First-principles data

Q: What does r²SCAN give for a neutral Sn-on-Ag antisite in AgSn4Sb5 [I4/mmm] (50-atom cell) (remark: doubtful: the cells may differ in a second way, such as a distortion that only some of them made, so their differences needn't come from the stated change)?
A: The mean radial shift ⟨Δr⟩ of the defect's first neighbours (negative if inward) is 0.016 Å and the largest displacement of a host atom is 0.475 Å.

Task: estimate the r²SCAN result for wurtzstannite copper cadmium germanium sulfide.
Answer: a 7.700 Å, b 6.536 Å and c-axis lattice parameter 6.292 Å
Experiment gives it a = 7.705 Å (powder X-ray diffraction, on the paper's own axes).

Task: estimate the HISS result for ZrIr$_{2}$ [I4$_{1}$/amd].
Answer: density of electronic states g(E) within roughly 0.4 eV on either side of the Fermi level 0.428 states/eV per atom

Q: What does GGA-PBEsol give for the (10$\bar{1}$1) facet of ilmenite-type zinc metagermanate [R$\bar{3}$] (16.5 Å thin film)?
A: The IP is 7.08 eV.

Task: estimate the HSE06 result for a neutral vacant N site ($\mathrm{Va_{N}}$) in Ti$_{4}$ZnN$_{2}$ [Cmcm] (42-site supercell).
Answer: density of electronic states g(E) within roughly 0.4 eV on either side of the Fermi level 0.355 states/eV per atom

Task: estimate the r2SCAN+D3(BJ)-ATM result for Mg$_{4}$ZnIn$_{5}$ [P$\bar{1}$].
Answer: volume per atom 21.9 Å³ per atom

Task: estimate the HISS+SOC result for the (11-20) surface of HgAsP [R3m] (5.2 Å film).
Answer: electron affinity 3.83 eV

Task: estimate the r²SCAN result for a neutral Sc vacancy (next to 1 Au and 6 Ga) in Sc4AuGa3 [Pmm2] (32-atom cell, from the pure elements).
Answer: defect formation energy 2.79 eV

Q: What does r2SCAN+SOC give for Ti$_{3}$Mo$_{2}$Zn [P4/mmm] (remark: doubtful: the average over energy may be far from the value at the Fermi level itself, and can even change the other way)?
A: The density of electronic states g(E) within roughly 0.2 eV on either side of the Fermi level is 1.128 states/eV per atom.

Q: What does evGW@r2SCAN give for c-indium sesquioxide?
A: The computed largest E$_{g}$ near the Fermi energy is 2.278 eV and the computed HOMO-LUMO energy gap ΔE$_{HL}$ is 2.278 eV.
In the lab, it shows a band gap of 2.7 eV.

Q: What does r²SCAN give for a neutral vacant Co site ($\mathrm{Va_{Co}}$) (site 2 of 2) in NbCo$_{3}$Ni$_{3}$Al [Amm2] (32-site supercell, all Δμ = 0 relative to the elemental phases) (remark: doubtful: it includes the strain energy of another functional's geometry)?
A: The defect formation energy is 1.36 eV.

Task: estimate the GAM result for Zn substituting for In in Ca5Cu2In [Fmmm] (1 in 4).
Answer: density of electronic states g(E) within roughly 0.4 eV on either side of the Fermi level 0.720 states/eV per atom

Q: What does HSE06 give for the (10-10) surface of Sc2TiZn6 [P6/mmm] (6.4 Å film)?
A: The density of electronic states g(E) within roughly 0.2 eV on either side of the Fermi level is 0.339 states/eV per atom and the maximum atom-resolved spin moment is 1.505 Bohr magnetons.

Task: estimate the SevenNet-0 (machine-learned potential) result for a neutral vacant Br site ($\mathrm{Va_{Br}}$) in BaCaSbBr [R$\bar{3}$m] (32-site supercell, all Δμ = 0 relative to the elemental phases).
Answer: defect formation energy 2.78 eV

Task: estimate the vdW-DF-C09 result for the (0001) facet of Ti$_{6}$Al$_{2}$O [P$\bar{3}$m1] (13.9 Å thin film) (remark: doubtful: it includes the strain energy of another functional's geometry).
Answer: surface energy σ 2.66 J/m^2

Task: estimate the r²SCAN result for the (10-10) surface of Sc4Ag2InAl [R-3m] (7.0 Å film).
Answer: surface energy σ 1.43 J/m^2

Q: What does GGA-PBEsol give for Ti$_{2}$PtAl$_{3}$ [P6$_{3}$/mmc]?
A: The power reflection coefficient at 589 nm is 53.98 %, the real part of the complex refractive index at 589 nm is 2.825, the optical constant k at λ = 589 nm is 3.151, the real part of the complex refractive index at 193 nm is 1.373 and the optical constant k at λ = 193 nm is 2.515.

Q: What does LDA give for the (311) facet of platinum (7.1 Å thin film)?
A: The density of electronic states g(E) within roughly 0.2 eV on either side of the Fermi level is 1.719 states/eV per atom.

Task: estimate the r²SCAN result for a neutral S vacancy (site 1 of 2) in CsScS2 [R3m] (28-atom cell, from the pure elements).
Answer: defect formation energy 4.77 eV

Task: estimate the optPBE-vdW result for an As atom occupying a Ru lattice site ($\mathrm{As_{Ru}}$) (site 2 of 2) in 9R-barium ruthenium trioxide [R$\bar{3}$m] (site fraction 1/6).
Answer: density of electronic states g(E) within roughly 0.4 eV on either side of the Fermi level 0.552 states/eV per atom

Task: estimate the GGA-PBEsol result for a (110)-oriented film of YScPd$_{2}$ (~7 Å thick).
Answer: a 4.708 Å, b 6.867 Å, average nearest-neighbour interatomic distance 2.776 Å and vertical distance between the top and bottom atoms 4.980 Å

Q: What does HISS give for the (001) facet of Bi$_{2}$SSe$_{2}$ [Pnma] (11.5 Å thin film)?
A: The IP is 6.20 eV.

Q: What does HSE06 give for the (11$\bar{2}$0) facet of AuGaS$_{2}$ [R$\bar{3}$m] (5.4 Å thin film) (remark: doubtful: the cell's symmetry or starting geometry may have kept it from a lower structure)?
A: The IP is 6.53 eV.

Q: What does r²SCAN give for the (11$\bar{2}$0) facet of PtAu$_{3}$ [R$\bar{3}$m] (8.5 Å thin film)?
A: The work function Φ is 4.97 eV.

Task: estimate the rVV10 result for the (0001) facet of titanium digermanide [P6$_{2}$22] (11.3 Å thin film).
Answer: density of electronic states g(E) within roughly 0.2 eV on either side of the Fermi level 0.626 states/eV per atom

Task: estimate the AM05 result for a Bi atom occupying a Sn lattice site ($\mathrm{Bi_{Sn}}$) in SrSnGe [P3m1] (site fraction 1/9) (remark: doubtful).
Answer: ΔE$_{sub}$ 0.37 eV

Task: estimate the GGA-PBEsol result for a Hf atom occupying a Mo lattice site ($\mathrm{Hf_{Mo}}$) (site 2 of 3) in Nb$_{9}$Mo$_{7}$ [Pm$\bar{3}$m] (site fraction 1/14).
Answer: ΔE$_{sub}$ 0.59 eV

Q: What does r²SCAN give for a neutral vacant Y site ($\mathrm{Va_{Y}}$) (14-fold site) in Y$_{3}$Ru$_{2}$Ni [P4/mmm] (24-site supercell)?
A: The mean radial shift ⟨Δr⟩ of the defect's first neighbours (negative if inward) is -0.013 Å and the largest displacement of a host atom is 0.288 Å.

Q: What does HISS give for the (010) facet of InGaB$_{2}$As$_{4}$ [P1] (9.2 Å thin film)?
A: The computed smallest direct gap is 1.531 eV.

Task: estimate the r2SCAN+D3(BJ) result for indium sulphide [Pbam].
Answer: volume per atom 23.9 Å³ per atom
In the lab, In2S3 (R-3c) shows a volume of 21.83 Å³/atom (diffraction).

Q: What does r²SCAN give for a neutral Ni antisite on the Ru site ($\mathrm{Ni_{Ru}}$) in RuNiCu$_{2}$Al$_{4}$ [Amm2] (32-site supercell)?
A: The density of electronic states g(E) within roughly 0.4 eV on either side of the Fermi level is 0.315 states/eV per atom.

Q: What does LDA give for a (001)-oriented film of Ti$_{3}$In (approximately 10 Å in thickness, {10-10}-oriented with respect to the parent hexagonal axes)?
A: The density of electronic states g(E) within roughly 0.2 eV on either side of the Fermi level is 1.145 states/eV per atom.